Comparing methods with experiment: longitudinal speed of sound

### chrysoberyl (BeAl2O4)
| source | value | notes |
|---|---|---|
| r²SCAN | 11.1 km/s | calculated |
| lab | 11.011 km/s | olivine, 298 K, Hill average from single-crystal constants, ultrasonic pulse |

### fcc Al
| source | value | notes |
|---|---|---|
| GGA-PBEsol | 6.827 km/s | calculated |
| GGA-PBE | 6.668 km/s | calculated |
| r2SCAN+D3 | 7.5 km/s | calculated |
| CHGNet 0.3.0 (machine-learned potential) | 4.841 km/s | calculated |
| HSE | 6.405 km/s | calculated |
| MACE-MPA-0 (machine-learned potential) | 6.599 km/s | calculated |
| r²SCAN | 7.346 km/s | calculated |
| EAM (force field) | 6.594 km/s | calculated |
| lab | 6350 m/s, or 6.35 km/s | ultrasonic |

### aragonite-type SrCO3
| source | value | notes |
|---|---|---|
| r²SCAN | 5.37 km/s | calculated |
| lab | 5.3 km/s | isotropic average from Brillouin elastic constants |

### delta-TiN
| source | value | notes |
|---|---|---|
| GGA-PBE | 9.924 km/s | calculated |
| CHGNet 0.3.0 (machine-learned potential) | 8.08 km/s | calculated |
| PBE+rVV10L | 10.02 km/s | calculated |
| optB88-vdW | 9.998 km/s | calculated |
| optPBE-vdW | 9.86 km/s | calculated |
| r²SCAN | 10.22 km/s | calculated |
| vdW-DF3-opt2 | 10.1 km/s | calculated |
| GGA-PBEsol | 10.15 km/s | calculated |
| lab | 9.4 km/s | Brillouin scattering |

### MgSiO3 orthopyroxene
| source | value | notes |
|---|---|---|
| r²SCAN | 8.18 km/s | calculated |
| lab | 8.06 km/s | enstatite, 298 K, isotropic average from elastic moduli |
| lab | 8 km/s | polycrystal, acoustic measurement |
| lab | 8.237 km/s | orthoenstatite, polycrystal, extrapolated to zero pressure from 20-40 kbar |

### cubic perovskite CsCdF3
| source | value | notes |
|---|---|---|
| PBE+U | 4.027 km/s | calculated |
| SevenNet-0 (machine-learned potential) | 4.014 km/s | calculated |
| PET-OMAD-S (machine-learned potential) | 4.122 km/s | calculated |
| GGA-PBEsol | 4.189 km/s | calculated |
| PET-OMat-S (machine-learned potential) | 4.007 km/s | calculated |
| GGA-PBE | 3.992 km/s | calculated |
| PET-MAD-S 1.6 (machine-learned potential) | 4.174 km/s | calculated |
| r²SCAN | 4.324 km/s | calculated |
| lab | 4.226 km/s | cubic perovskite, 298 K, Hill average of single-crystal elastic constants, ultrasonic pulse |

### Ti3GeC2 MAX phase
| source | value | notes |
|---|---|---|
| r²SCAN | 8.28 km/s | calculated |
| lab | 8.23 km/s | polycrystal, 96% dense, ultrasonic pulse-echo |

### NaAlSi3O8 (P-1)
| source | value | notes |
|---|---|---|
| r²SCAN | 6.49 km/s | calculated |
| lab | 5.9 km/s | Na-feldspar |
| lab | 6.46 km/s | albite |
| lab | 6060 m/s, or 6.06 km/s | albite, isotropic average, natural mineral |
| lab | 6.52 km/s | albite |